## ordered PbS0.5Se0.5 in No. 12
DFT (LDA) results
bulk modulus: 62 GPa

## ordered Si0.5Ge0.5 in No. 187, +2.4% biaxial strain parallel to (10-10), zero out-of-plane strain
CHGNet 0.3.0 (machine-learned potential) results
lowest zone-center optical phonon frequency (negative if imaginary): 34.54 cm-1

## Ni3Al4 in No. 12
DFT-PBEsol results
volume: 14.0 Å^3/atom

## SnMoO5 in No. 11, (001) plane strained biaxially by +0.8%
rev-vdW-DF2 results
ΔE vs. the undeformed cell: 1.165 meV per atom
average in-plane normal stress (+ tensile, − compressive): 2.049 GPa

## Al2SeS, sheet, +1% biaxial strain in its plane
DFT-PBEsol results
remark: doubtful
E_vac − E_VBM: 6.03 eV

## AlBNP in No. 160
PET-OMat-S (machine-learned potential) results
formation energy per atom: -0.78 eV per atom

## ordered Ba0.5Sr0.5HfO3 in No. 123, ε_[100] = +0.8%, uniaxial
CHGNet 0.3.0+D3(BJ) (machine-learned potential) results
volume: 14.4 Å^3/atom

## S in No. 154, (0001) plane strained biaxially by +0.75%
HSE06@PBE results
calculated energy band gap: 2.98 eV
measured: unstrained S (Fddd): band gap = 2.5 eV

## Mg4H7F in No. 38
DFT-PBEsol results
lowest zone-center optical phonon frequency (negative if imaginary): 128.0 cm-1
one-third of the trace of the high-frequency dielectric tensor: 3.654
orientationally averaged refractive index in the long-wavelength limit: 1.911

## HgMn2SeTe2 in No. 156
DFT-PBEsol results
remark: not the ground state
volumetric mass density: 6.028 g cm⁻³
mean nearest-neighbour distance: 2.631 Å
cell parameter a: 4.399 Å
unit cell dimension c: 10.60 Å
average of the 4 shortest interatomic distances from the Mn site: 2.637 Å

## TiWCN in P3m1, -1% uniaxial strain along [0001]
DFT-PBEsol results
strain averaged over the two transverse directions: 0.131 %

## ordered Sn0.25Si0.75C in No. 156
DFT-PBEsol results
volume: 11.7 Å^3/atom

## Ruddlesden-Popper Ba2ZrO4
DFT-PBEsol results
lowest zone-center optical phonon frequency (negative if imaginary): 82.74 cm-1
one-third of the trace of the high-frequency dielectric tensor: 4.574
orientationally averaged refractive index in the long-wavelength limit: 2.139
birefringence (ne − no): 0.033

## ordered Ga0.75Al0.25As in No. 115, (001) plane strained biaxially by +1%
PET-OMat-S (machine-learned potential) results
ΔE vs. the undeformed cell: 1.503 meV per atom
average in-plane normal stress (+ tensile, − compressive): 1.003 GPa

## TaN in No. 187
DFT-r2SCAN results
speed of sound (shear waves, polycrystal): 4.144 km s⁻¹
Debye temperature from elastic constants: 617.6 K

## Hf3WO8 in No. 47
DFT-r2SCAN results
remark: doubtful: it includes the strain energy of another functional's geometry
formation energy per atom: -3.24 eV per atom

## ordered In0.5Ga0.5N in No. 31
HSE06@PBE results
calculated minimum direct energy gap: 1.273 eV
measured: In0.5Ga0.5N (alloy, wurtzite, P63mc): band gap = 1.75 eV (film, 295 K, optical absorption)

## ordered Bi2S0.5SeTe1.5, nanosheet
WC results
remark: doubtful
E_vac − E_VBM: 5.69 eV

## La3NbO7 in Cmcm, +1.2% uniaxial strain along [100]
DFT (LDA) results
mh* (harmonic average over directions): 1.985 m₀
ΔE vs. the undeformed cell: 1.105 meV per atom
σ (uniaxial, tension positive): 2.180 GPa

## In5AlN6 in P3m1
DFT-PBEsol results
bulk modulus: 143 GPa

## KAlO2 in No. 227
HSE06@PBE results
calculated energy band gap: 4.50 eV

## CaCu5-type LaNi5, (0001) plane strained biaxially by -1.6%
DFT-PBE results
magnetization M: 0.22 μB/atom

## RuCo2NiSi8 in No. 65, external pressure of 10 GPa
DFT-r2SCAN results
mean density of states in a window of roughly ±0.4 eV centred on EF: 0.285 states/eV per atom

## Ta3TiVC5 in No. 107
AM05 results
remark: doubtful: it includes the strain energy of another functional's geometry
formation energy per atom: -0.68 eV per atom

## HfSi2N4 in No. 6
PET-MAD-S 1.6 (machine-learned potential) results
volume: 12.0 Å^3/atom

## AuO2 in No. 136
rVV10 results
remark: doubtful
energy relative to the Cmcm phase: -102.8 meV per atom

## ordered MoSe1.5Te0.5 in No. 156, (0001) plane strained biaxially by +0.8%
GLLB-SC results
calculated minimum direct energy gap: 1.251 eV
measured: MoSe1.5Te0.5 (alloy, P63/mmc): optical gap = 1.42 eV (1 layer, photoluminescence peak)

## Te3MoO12 in Pmm2
DFT-PBEsol results
formation energy per atom: -1.02 eV per atom

## CuAu-type Ga0.5In0.5As, (001) plane strained biaxially by +0.5%
DFT (LDA) results
volume: 25.0 Å^3/atom

## WTeO6 in P4mm
DFT-r2SCAN results
me*: 0.28 m₀

## HfSiN2O in No. 9
DFT-PBEsol results
volume: 15.1 Å^3/atom

## GeSc2SeTe3 in Imm2
SevenNet-l3i5 (machine-learned potential) results
volume: 27.9 Å^3/atom